First-principles data

| formula | space group | theory | remark | result | experiment |
|---|---|---|---|---|---|
| HfCu2 | I4/mmm | DFT-r2SCAN | the magnetic order is undecided | largest atomic moment 0.10 μB; magnetisation 0.05 T; size of the spin polarisation at Fermi level 32 %; lead of parallel spins over the best other order 1 meV per magnetic atom | - |
| RhSn7W8O32 | C2 | DFT-r2SCAN | - | largest atomic moment 1.97 μB; magnetisation 0.00 T; lead of parallel spins over the best other order -1 meV per magnetic atom | - |
| Fe5IrSi2 | P-4m2 | DFT-r2SCAN | - | largest atomic moment 2.82 μB; magnetisation 1.46 T; size of the spin polarisation at Fermi level 26 %; lead of parallel spins over the best other order 53 meV per magnetic atom | - |
| Ba2Nd2Cu2Ti2O11 | P4/mmm | DFT-r2SCAN | 4f moments left out | largest atomic moment 0.51 μB; magnetisation 0.00 T | - |
| ErFe5Al7 | Imm2 | DFT-r2SCAN | 4f moments left out | largest atomic moment 2.67 μB; magnetisation 0.65 T; size of the spin polarisation at Fermi level 22 %; lead of parallel spins over the best other order 15 meV per magnetic atom | ErFe5Al7 (alloy, I4/mmm): saturation moment per atom 0.1 μB (2 K, magnetization) |
| Ni7Si | Fm-3m | DFT-PBEsol | - | largest atomic moment 0.54 μB; magnetisation 0.34 T; size of the spin polarisation at Fermi level 73 %; lead of parallel spins over the best other order 10 meV per magnetic atom | - |
| MoCuGe24Si32P6 | P1 | DFT-r2SCAN | - | largest atomic moment 0.31 μB; magnetisation 0.00 T; lead of parallel spins over the best other order -6 meV per magnetic atom | - |
| Ca3Fe4V6O24 | P-1 | r2SCAN+U | - | largest atomic moment 3.98 μB; magnetisation 0.00 T; lead of parallel spins over the best other order -10 meV per magnetic atom | - |
| BaSr2Ag | Pnma | DFT-r2SCAN | - | largest atomic moment 0.07 μB; magnetisation 0.04 T; size of the spin polarisation at Fermi level 15 % | - |
| Ti2MnFe3 | P6_3/mmc | DFT-r2SCAN | - | largest atomic moment 2.86 μB; magnetisation 1.00 T; size of the spin polarisation at Fermi level 33 % | - |
| CrMn4Co10Si5 | R-3m | DFT-r2SCAN | - | largest atomic moment 3.10 μB; magnetisation 1.28 T; size of the spin polarisation at Fermi level 100 %; lead of parallel spins over the best other order 37 meV per magnetic atom | - |
| Sr3Ca3Ru4O14 | P1 | DFT-r2SCAN | the magnetic order is undecided | largest atomic moment 1.20 μB; magnetisation 0.31 T; size of the spin polarisation at Fermi level 100 %; lead of parallel spins over the best other order 0.0 meV per magnetic atom | - |
| Mn2Fe3Ga3 | C2/m | DFT-r2SCAN | - | largest atomic moment 3.33 μB; magnetisation 1.57 T; size of the spin polarisation at Fermi level 12 %; lead of parallel spins over the best other order 8.9 meV per magnetic atom | - |
| Ca8CrNb7O24(O2)4 | P1 | DFT-r2SCAN | the magnetic order is undecided | largest atomic moment 0.85 μB; magnetisation 0.02 T; lead of parallel spins over the best other order 0.0 meV per magnetic atom | - |
| UB12 | Fm-3m | DFT-r2SCAN | - | largest atomic moment 0.92 μB; magnetisation 0.00 T; size of the spin polarisation at Fermi level 0.00 %; lead of parallel spins over the best other order -18 meV per magnetic atom | - |
| Gd2Ni2Zn | Immm | DFT-r2SCAN | - | largest atomic moment 7.13 μB; magnetisation 0.00 T; size of the spin polarisation at Fermi level 0.00 %; lead of parallel spins over the best other order -15 meV per magnetic atom | - |
| V12Sn3Si | Pmmm | DFT-r2SCAN | - | largest atomic moment 1.23 μB; magnetisation 0.00 T; size of the spin polarisation at Fermi level 0.00 %; lead of parallel spins over the best other order -36 meV per magnetic atom | - |
| Hg12Cd11CrO24 | C2/m | r2SCANh | the magnetic order is undecided | largest atomic moment 2.48 μB; magnetisation 0.04 T | - |
| Zn16RuSi15O48 | P1 | DFT-r2SCAN | - | largest atomic moment 1.03 μB; magnetisation 0.03 T | - |
| Gd3LuTa12O36 | Cm | DFT-r2SCAN | the magnetic order is undecided | largest atomic moment 6.89 μB; magnetisation 0.13 T; lead of parallel spins over the best other order 0.0 meV per magnetic atom | - |
| V25O32 | P1 | r2SCAN+U | - | largest atomic moment 2.12 μB; magnetisation 0.00 T; lead of parallel spins over the best other order -125 meV per magnetic atom | - |
| Sm16WZn7Sb32 | I-42m | r2SCAN+rVV10 | 4f moments left out | largest atomic moment 0.60 μB; magnetisation 0.02 T | - |
| MgVO3 | Cmcm | DFT-r2SCAN | - | largest atomic moment 0.71 μB; magnetisation 0.00 T; lead of parallel spins over the best other order -1 meV per magnetic atom | - |
| Mn2NbS6 | C2/m | r2SCAN+U+rVV10 | the magnetic order is undecided | largest atomic moment 3.69 μB; magnetisation 0.45 T; size of the spin polarisation at Fermi level 70 %; lead of parallel spins over the best other order 1 meV per magnetic atom | - |
| NiNb3Se6 | P6_322 | DFT-r2SCAN | - | largest atomic moment 1.15 μB; magnetisation 0.00 T; size of the spin polarisation at Fermi level 0.00 %; lead of parallel spins over the best other order -17 meV per magnetic atom | - |
| Li4CrO4 | Cmcm | r2SCAN+U | the magnetic order is undecided | largest atomic moment 1.54 μB; magnetisation 0.27 T; lead of parallel spins over the best other order 0.0 meV per magnetic atom | - |
| Gd3InO6 | R-3 | DFT-r2SCAN | - | largest atomic moment 6.85 μB; magnetisation 0.00 T; lead of parallel spins over the best other order -4 meV per magnetic atom | - |
| SrNiIr | Imma | DFT-r2SCAN | - | largest atomic moment 0.30 μB; magnetisation 0.07 T; size of the spin polarisation at Fermi level 6 %; lead of parallel spins over the best other order 5 meV per magnetic atom | - |
| MnPd14Sb | P4/mmm | DFT-r2SCAN | - | largest atomic moment 4.23 μB; magnetisation 0.00 T; size of the spin polarisation at Fermi level 0.00 %; lead of parallel spins over the best other order -5 meV per magnetic atom | - |
| LiCuMnCl4 | Imma | r2SCAN+U+rVV10 | - | largest atomic moment 4.46 μB; magnetisation 0.00 T; lead of parallel spins over the best other order -2 meV per magnetic atom | - |
| MgCoOS | P6_3mc | r2SCAN+rVV10 | - | largest atomic moment 2.06 μB; magnetisation 0.00 T; lead of parallel spins over the best other order -131 meV per magnetic atom | - |
| Sr2Co2O5 | Cc | DFT-r2SCAN | - | largest atomic moment 2.69 μB; magnetisation 0.00 T; lead of parallel spins over the best other order -90 meV per magnetic atom | SrCoO2.5 (Ima2): ordered moment 3.12 μB (for Co, give or take 0.13, the larger of two, on the octahedral site, at 10 K, by neutron diffraction, on a powder) |